Computed values

crystal & space group & case & functional & remark & result & lab value \\
\hline
PbHg3S3Te & R3m & - & HSE06 & doubtful: it includes the strain energy of another functional's geometry & energy of formation -0.20 eV/atom & - \\
FeIr$_2$Ge & Fm$\bar{3}$m & - & AM05 & - & net moment 0.95 μB/atom & - \\
perfluoromethane phase II & - & pressurized to 3 GPa & DD-r²SCANH & - & theoretical band gap 17.39 eV & - \\
double perovskite Ba$_2$ZnMoO$_6$ & - & - & MGGAC & - & theoretical smallest direct gap 2.903 eV & - \\
Ce$_2$S$_2$Te & P$\bar{3}$m1 & fixed Lu$_2$S$_2$Te cell & r²SCANh & - & largest spin moment on one atom 0.948 μB & - \\
LaMnGe & Pmmn & uudd state & r2SCAN & - & density of states within about 0.4 eV of the Fermi level 0.647 states/eV per atom; largest spin moment on one atom 3.909 μB & LaMnGe (P4/nmm): ordered moment = 3.58 μB (for Mn, 2 K, neutron powder diffraction) \\
CaEuFe4Si4 & Cmmm & -1% biaxial strain in the (010) plane & PBEsol+SOC & - & net moment 0.90 μB/atom & - \\
Li2TeF6 & P-31c & - & HSE06 & - & energy of formation -2.47 eV/atom & - \\
LiIn2S3I & Cm & - & r2SCAN & - & volume 27.5 Å³/atom & - \\
Ag$_4$Ru$_5$ & I4/mmm & - & LDA & - & density of states within about 0.2 eV of the Fermi level 0.880 states/eV per atom & - \\
PtNi$_7$ & P$\bar{6}$m2 & - & r2SCAN & doubtful: it includes the strain energy of another functional's geometry & energy of formation 0.01 eV/atom & - \\
Sn$_3$WN$_6$ & Cmc2$_1$ & - & HSE06 & - & theoretical smallest direct gap 1.649 eV & - \\